Simulation summary

| Formula | Symmetry | experimental value | Functional | Formation energy [eV/atom] |
|---|---|---|---|---|
| vacancy-ordered double perovskite caesium hexachloroplatinate | Fm-3m | - | r2SCAN+rVV10 | -1.59 |
| Ni-Tl compound NiTl | P6/mmm | - | r2SCAN+rVV10 | 0.11 |
| BaSn(BO3)2 | Pa-3 | - | r2SCAN+rVV10 | -2.58 |
| La-Y-Ag compound LaYAg2 | P4/mmm | - | r²SCAN | -0.29 |
| potassium hexafluorotantalate | P42/mcm | - | r2SCAN+rVV10 | -3.53 |
| barium calcium titanium oxide (Ba3CaTi4O12) | I4mm | - | r²SCAN | -3.40 |
| Y-Ni-Al compound YNiAl4 | Cmcm | formation enthalpy = -327 kJ/mol, or -0.5649 eV/atom (high-temperature direct synthesis calorimetry) | r²SCAN | -0.58 |
| CaZnSi | P63/mmc | - | r2SCAN+rVV10 | -0.53 |
| K2PdSe2 | Immm | - | optB86b-vdW | -0.94 |
| NaLiPb2F6 | R3 | - | r²SCAN | -2.73 |
| LiSb2As | P4/mmm | - | r2SCAN+rVV10 | -0.06 |
| K4MgZnO4 | Pbam | - | r²SCAN | -1.69 |
| lithium calcium aluminum carbide (LiCa2AlC2) | Ibam | - | r2SCAN+rVV10 | -0.02 |
| vacancy-ordered double perovskite rubidium hafnium chloride | - | - | r2SCAN+rVV10 | -2.36 |
| strontium palladium arsenide (SrPd2As2) | I4/mmm | - | GGA-PBEsol | -0.80 |
| lithium magnesium silicide (Li2Mg6Si3) | Immm | - | r²SCAN | -0.08 |